Simulation summary

Within mTASK, K₂NaVO₈ (I4̄2m, #121) is found to have a computed band gap of 2.21 eV.

TiCo₄Pt (F4̄3m, #216) was studied in r2SCAN+SOC (remark: doubtful), where its computed band gap equals 0.00 eV.

YGa (Cmcm, #63) (in the YSi lattice) was studied in OFR2, where its computed band gap equals 0.00 eV.

Ru3Zn (P-6m2) (+2% biaxial strain in the (10-10) plane, other dimensions held) was studied in DFT (r2SCAN), where its computed band gap equals 0.00 eV.

AuGaTe₂ (I4̄2d, #122) (in the AgGaTe₂ lattice) was studied in DFT (PBEsol), where its computed band gap equals 0.00 eV.

MgAl₂Se₄ (R3̄m, #166) (in the MgAl₂S₄ lattice) was studied in HSE06+D3(BJ), where its computed band gap equals 2.17 eV.

Within N12, V₃O₄ (I4/mmm, #139) (in the Ti₃O₄ lattice) (remark: doubtful) is found to have a computed band gap of 0.00 eV.

Within DFT (r2SCAN), PtCuAl₆ (P4/mmm, #123) is found to have a computed band gap of 0.00 eV.

monoclinic Ga₂S₃ (ε_biax = -1.2% in the (001) plane) was studied in DFT (PBEsol), where its computed band gap equals 1.76 eV. Measurements on unstrained Ga2S3 (Cc) find a band gap of 3.2 eV.

MgZn2In2Se6 (P1) was studied in hybrid DFT (HSE06), where its computed band gap equals 1.89 eV.

VMnF6 (R-3) was studied in optB88-vdW+U+SOC (remark: not the ground state), where its computed band gap equals 0.00 eV.

Kr (Pm3̄n, #223) (external pressure of 3 GPa) was studied in ωB97X, where its computed band gap equals 12.91 eV. Experimentally, Kr (solid, Fm-3m) at ambient pressure has a band gap of 11.61 eV.

Within hybrid DFT (HSE06), VO (P4/nmm, #129) is found to have a computed band gap of 0.00 eV.

Within rev-vdW-DF2, Hf2TiS2Se4 (P3m1) (-4.5% biaxial strain in the (0001) plane, other dimensions held) is found to have a computed band gap of 0.00 eV.

Within hybrid DFT (HSE06), Ca₂CuO₂Cl (R3̄m, #166) is found to have a computed band gap of 4.33 eV.

Within r2SCAN+rVV10, ZrTiSe₄ (P2/m, #10) (remark: doubtful: the gap is so narrow that the bands may be crossed or inverted) is found to have a computed band gap of 0.03 eV.

Ba₂ZnTe₂F₂ (P4̄m2, #115) (sheared by +1.12% between the [001] and [100] axes) was studied in hybrid DFT (HSE06), where its computed band gap equals 2.40 eV.

HfTa₂Ru₃ (P4/mmm, #123) (in the HfZr₂Ru₃ lattice) was studied in DFT (PBEsol), where its computed band gap equals 0.00 eV.

Within DFT (PBEsol), WC-type NbN is found to have a computed band gap of 0.00 eV. In the lab, NbN (phase not stated) shows a band gap of 0 eV (a metal, no gap).

Fe4ZrSi3 (P4/mmm) was studied in r2SCAN-L, where its computed band gap equals 0.00 eV.

ZnTe (-1.2% uniaxial deformation along [001]) was studied in DFT-LDA, where its computed band gap equals 1.32 eV. When unstrained ZnTe (F-43m) is measured, the band gap is 2.26 eV.

Ag₂Au₂SeS (Pm, #6) was studied in optB86b-vdW, where its computed band gap equals 0.93 eV.

Within PBEsol+U, rhombohedral BiFeO₃ (-1% uniaxial deformation along [0001]) is found to have a computed band gap of 2.48 eV.

MgSiO₃ post-perovskite was studied in DD-r2SCANH, where its computed band gap equals 9.00 eV. As measured, MgSiO3 (enstatite, Pbca) has a band gap of 8.8 eV (300 K, normal-incidence specular reflectance).

CaMnF₆ (R3̄, #148) was studied in TM, where its computed band gap equals 2.92 eV.

KSbTe₂ (R3̄m, #166) was studied in hybrid DFT (HSE06), where its computed band gap equals 1.15 eV.

Na3In3SeS5 (P31m) was studied in GW (G₀W₀@HSE06), where its computed band gap equals 3.23 eV.

RbO₂Cl (Cmcm, #63) (in the KO₂Cl lattice) was studied in hybrid DFT (HSE06), where its computed band gap equals 4.03 eV.

Ti₂Cr (Cmcm, #63) was studied in HISS, where its computed band gap equals 0.00 eV.

Within DFT (PBEsol), Sr₂IrH₅ (I4mm, #107) is found to have a computed band gap of 0.57 eV.

LiNbO3-type ZnTiO₃ (R3c, #161) (+3% biaxial strain parallel to (0001), zero out-of-plane strain) was studied in hybrid DFT (HSE06), where its computed band gap equals 4.56 eV. In the lab, unstrained ZnTiO3 (R-3) shows a band gap of 3.1 eV.

Pb₃SeTe₂ (P3̄m1, #164) was studied in hybrid DFT (HSE06), where its computed band gap equals 1.03 eV.